Calculated properties

Formula	Space group	System	Functional	Remark	Result	experiment
KLaRu₂O₆	Imm2	-	GGA-PBEsol	-	density of states within about 0.2 eV of the Fermi level 0.583 states/eV per atom; spin polarisation near the Fermi level -4.77 %; largest spin moment on one atom 1.104 μB	-
rock-salt CdTe	Fm3̄m	-	r2SCAN+rVV10	-	density of states within about 0.2 eV of the Fermi level 0.331 states/eV per atom; mean Fermi velocity 5.495 10⁵ m/s	-
NbCoCu	Imma	(001) biaxial strain, ε = -1.6%	GGA-PBEsol	-	density of states within about 0.2 eV of the Fermi level 1.268 states/eV per atom; largest spin moment on one atom 0.006 μB; energy relative to the unstrained cell 6.777 meV/atom; mean in-plane stress, positive in tension -5.415 GPa	-
NbC	F4̄3m	under uniaxial strain of +1.5% in the [111] direction, other dimensions fixed	GGA-PBE	-	density of states within about 0.2 eV of the Fermi level 0.507 states/eV per atom; mean Fermi velocity 5.256 10⁵ m/s; energy relative to the unstrained cell 2.465 meV/atom; uniaxial stress, positive in tension 4.513 GPa	-
GaAl	C2/m	+3% (001) biaxial strain, out-of-plane dimension fixed	r²SCAN	doubtful: the k-mesh, or the interpolation on it, may be too coarse	density of states within about 0.2 eV of the Fermi level 0.363 states/eV per atom	-
NbMo₂Se₄	C2/m	-	r²SCAN	-	density of states within about 0.2 eV of the Fermi level 0.495 states/eV per atom	-
A-site-ordered BaLaMn₂O₆	-	NSP calculation	LDA	-	density of states within about 0.2 eV of the Fermi level 1.156 states/eV per atom	-
NbMnB	P-62m	-	GGA-PBE	doubtful	density of states within about 0.2 eV of the Fermi level 0.413 states/eV per atom	-
fluorite-type PtAl₂	-	(001) biaxial strain, ε = +1%	GGA-PBE	-	density of states within about 0.2 eV of the Fermi level 0.401 states/eV per atom; mean Fermi velocity 9.789 10⁵ m/s; energy relative to the unstrained cell 1.488 meV/atom; mean in-plane stress, positive in tension 1.427 GPa	-
BaAu₂	P6/mmm	-	r2SCAN+D3(BJ)	doubtful	density of states within about 0.2 eV of the Fermi level 0.281 states/eV per atom	-
LaCu5	P6/mmm	on the lattice of LaCo5	LDA	-	density of states within about 0.2 eV of the Fermi level 0.696 states/eV per atom	-
TaTiN	P31m	-	LDA	-	density of states within about 0.2 eV of the Fermi level 0.436 states/eV per atom	-
CuBiH₄	Cmmm	pressurized to 4 GPa	optB88-vdW	-	density of states within about 0.2 eV of the Fermi level 0.232 states/eV per atom	-
PdAuAgIn	F4̄3m	(111) biaxial strain, ε = +1.5%	LDA (VWN)	-	density of states within about 0.2 eV of the Fermi level 0.320 states/eV per atom; mean Fermi velocity 11.55 10⁵ m/s	-
MnAlPb	P4/nmm	in the unit cell of MnAlGe	GGA-PBEsol	-	density of states within about 0.2 eV of the Fermi level 0.577 states/eV per atom; spin polarisation near the Fermi level -64.92 %; largest spin moment on one atom 1.572 μB	-
HfTi₃Si₄	Pm	(001) biaxial strain, ε = -4.5%	LDA	-	density of states within about 0.2 eV of the Fermi level 0.314 states/eV per atom; energy relative to the unstrained cell 59.15 meV/atom; mean in-plane stress, positive in tension -14.27 GPa	-
RbP₃C₅	Amm2	-	r²SCAN	-	density of states within about 0.2 eV of the Fermi level 0.089 states/eV per atom	-
MoSO₄	Cmmm	-	GGA-PBEsol	-	density of states within about 0.2 eV of the Fermi level 0.415 states/eV per atom	-
FeO	Fm3̄m	-	GGA-PBEsol	-	density of states within about 0.2 eV of the Fermi level 0.644 states/eV per atom; mean Fermi velocity 3.162 10⁵ m/s; spin polarisation near the Fermi level -97.87 %; largest spin moment on one atom 3.589 μB	ordered moment = 4.03 μB (for Fe, for the composition Fe₀.₉₉O, at 8 K, by neutron diffraction, on a powder)
WMo₃	P4/mmm	-	revTPSS	-	density of states within about 0.2 eV of the Fermi level 0.533 states/eV per atom; mean Fermi velocity 5.026 10⁵ m/s	-
Ag₃Zn₃Ge₂	Pmm2	(001) biaxial strain, ε = +0.8%	r²SCAN	-	density of states within about 0.2 eV of the Fermi level 0.313 states/eV per atom; energy relative to the unstrained cell 0.604 meV/atom; mean in-plane stress, positive in tension 0.588 GPa	-
rock-salt LaAs	Fm3̄m	uniaxial strain ∥ [110]: +1.5%	GGA-PBE	doubtful	density of states within about 0.2 eV of the Fermi level 0.102 states/eV per atom	-
Ti₃Co₃GeSi₂	P6̄2m	-	r²SCAN	-	density of states within about 0.2 eV of the Fermi level 0.672 states/eV per atom	-
LaPd₂Sb₂	P4/nmm	-	r²SCAN	-	density of states within about 0.2 eV of the Fermi level 0.349 states/eV per atom	-